Crystal  Symmetry  System  Method  Remark  Result  experimental value
CdAlAsSe  R3m  -2% biaxial strain in the (0001) plane  r2SCAN meta-GGA  -  strain normal to the (0001) plane 1.256 %  -
Sr2Bi2O2Te3  C2/m  -  r²SCAN+D4  -  calculated band gap 1.1 eV  -
Y4OS3  Cmmm  -  DFT (PBEsol)  -  lowest optical phonon at the zone centre (negative if imaginary) 102.6 cm⁻¹; electron-phonon coupling constant λ 0.592; electrons' mean free path at 300 K 3.978 nm  -
FeCoNi  I4mm  -  r2SCAN meta-GGA  without LO-TO splitting  highest zone-center phonon 279 cm⁻¹  -
SrAl2SiSn  P3m1  -  DFT (PBEsol)  without LO-TO splitting  highest zone-center phonon 324 cm⁻¹  -
Al4PAs2Sb  I-42m  +3% axial strain along [100] at fixed cross-section  r2SCAN meta-GGA  without LO-TO splitting  highest zone-center phonon 392 cm⁻¹  -
In2Al4AsP3Sb2  C2  -  DFT (PBEsol)  -  volume 25 Å³ per atom  -
Ru3Rh  Pmm2  -  BLYP  -  density of states within about 0.2 eV of the Fermi level 1.034 states/eV per atom; mean Fermi velocity 4.547 10⁵ m/s  -
LiSr4B3N6  Im-3m  -  r²SCAN0  -  volume 15 Å³ per atom  volume 14.80 Å³/atom (diffraction)
Ti4Cu3Hg  I4/mmm  -  MACE-MPA-0 (machine-learned potential)  -  lowest optical phonon at the zone centre (negative if imaginary) 64.39 cm⁻¹  -
SrPdO3  P63mc  -  MS1  -  calculated smallest direct gap 2.407 eV  -
ordered Mg0.875Cd0.125O  R-3m  -  DFT (PBEsol)  -  volume 10 Å³ per atom  -